Computed values

GW (G₀W₀@r2SCAN) run on strontium hafnium oxide (SrHfO₃) (No. 62) finished: calculated E_gap = 6.52 eV [experiment: SrHfO3 (Pnma): band gap = 6.1 eV (film, spectroscopic ellipsometry)]
r2SCAN meta-GGA run on hexagonal Laves phase Mn2Co3Ge (P63/mmc) finished: total magnetic moment per atom = 2.13 μ_B/atom
r2SCAN meta-GGA run on Ce11BiO24 (P2/m) finished: bulk elastic modulus = 188 GPa
HSE06 hybrid DFT run on vanadium selenide (V₂Se₉) (No. 15) finished: calculated E_gap = 1.63 eV
HSE06 hybrid DFT run on gold indium sulfide (AuInS₂) (No. 166) finished: calculated E_g^dir = 2.06 eV, calculated fundamental gap including spin–orbit effects = 1.81 eV
r2SCAN+rVV10 run on CuAt (No. 216) finished: atomic volume = 29.7 Å3/atom
HSE06 hybrid DFT run on intermetallic Ba₄CuAgBi₂ (No. 123) finished: calculated E_g^dir = 0.82 eV, calculated fundamental gap including spin–orbit effects = 0.23 eV
r2SCAN meta-GGA run on ScHfN2 (I41/amd) finished: calculated E_gap = 0.00 eV
r2SCAN meta-GGA run on intermetallic Mo₂Rh (No. 11) finished: bulk elastic modulus = 277 GPa
r2SCAN meta-GGA run on cerium silicide (CeSi₂) (No. 141) (remark: the magnetic order is undecided) finished: maximum local magnetic moment = 0.81 μB, saturation magnetization = 0.17 T, modulus of the electron spin polarization P(E_F) = 14 %, energetic preference for ferromagnetism over the lowest-lying alternative ordering = 2 meV per magnetic atom
r2SCAN meta-GGA run on Pd8InB (R-3), (10-11) surface finished: surface energy = 1.61 J m⁻²
r2SCAN meta-GGA run on lithium iridium oxide (LiIrO₄) (No. 65) finished: bulk elastic modulus = 86 GPa
r2SCAN meta-GGA run on nickel gallium germanide (Ni₃Ga₃Ge₄) (No. 229), (110) face, nonmagnetic calculation finished: surface energy = 0.85 J m⁻²
r2SCAN meta-GGA run on GeSiH₂Cl₂ (No. 59), (102) face finished: surface energy = 0.02 J m⁻²
HSE06 hybrid DFT run on Cd12Zn3InNTe15 (R3m) finished: ΔE_f = -0.50 eV/atom
r2SCANh run on WNb₇IrTi₇La₈O₄₈ (No. 1) finished: ΔE_f = -3.29 eV/atom